Calculated properties

crystal; space group; system; theory; remark; result; experiment
orthorhombic ZrTi₃N₂; Amm2; -; DFT-r2SCAN; -; "a-axis lattice constant 3.098 angstrom; b 6.997 angstrom; unit cell dimension c 7.328 angstrom; mass per unit volume 5.496 g/cc; average distance from each atom to its closest neighbor 2.108 angstrom"; -
hexagonal LiVO₂; P6₃/mmc; -; DFT-PBEsol; -; ΔE_f -2.49 eV per atom; -
monoclinic cobalt pyrophosphate; C2/m; -; DFT-r2SCAN; -; average volume per atom 10.8 Å^3/atom; volume = 11.36 Å³/atom (298 K, diffraction)
monoclinic Cs₂LaBiTe₄; P2/m; -; r2SCAN+D4; doubtful: it includes the strain energy of another functional's geometry; ΔE_f -1.23 eV per atom; -
tetragonal CsKRb₂Mg₄P₄; I4mm; -1% isotropic strain within the (100) plane; GW (G0W0@r2SCAN); -; theoretical direct band gap 2.824 eV; -
orthorhombic Hf₂AlN₃; Immm; -; DFT-HSE06; -; average volume per atom 10.6 Å^3/atom; -
orthorhombic KRbO₂; Imm2; -; MACE-MPA-0 (machine-learned potential); -; average volume per atom 21.9 Å^3/atom; -
cubic LuNi₄Ga; F-43m; -; rMS-RPBEl; -; density of states N(E) averaged over approximately E_F ± 0.2 eV 0.756 states/eV per atom; -
tetragonal Al₃PAs₂; I-4m2; -; DFT-PBEsol; -; "hole eff. mass (directional harmonic avg.) 0.268 mₑ; G_Hill 41.84 GPa; Hill-averaged Young's modulus 106.2 GPa; C11 141.1 GPa; C12 31.38 GPa"; -
tetragonal Mg₂La₂Pd; I4/mmm; -; PET-MAD-S 1.6 (machine-learned potential); -; average volume per atom 26.7 Å^3/atom; -
Nb2CoSi2; Immm; -; MS-PBEl; -; ΔE_f -0.66 eV per atom; -
rock-salt ZnO; Fm-3m; -; DFT-PBEsol; -; average volume per atom 9.7 Å^3/atom; ZnO (P63mc): volume = 11.80 Å³/atom (diffraction)
tetragonal TiNiSi₄; P4/mmm; (100) in-plane biaxial strain of +1.6%, no out-of-plane cell relaxation; DFT-PBEsol; -; "λ 0.262; electron MFP at 300 K 10.29 nm"; -
2H-niobium disulfide; P6₃/mmc; applied [1-100]–[0001] shear of +2.25%; DFT (LDA); -; "density of states N(E) averaged over approximately E_F ± 0.2 eV 0.855 states/eV per atom; ΔE vs. the undeformed cell 0.617 meV atom⁻¹; shear stress τ 0.478 GPa"; -
rhombohedral Ag₃O₂; R-3m; -; SCAN+rVV10; -; average volume per atom 15.9 Å^3/atom; -
monoclinic Sc₅YN₆; P2/m; -; DFT-PBEsol; -; average volume per atom 11.7 Å^3/atom; -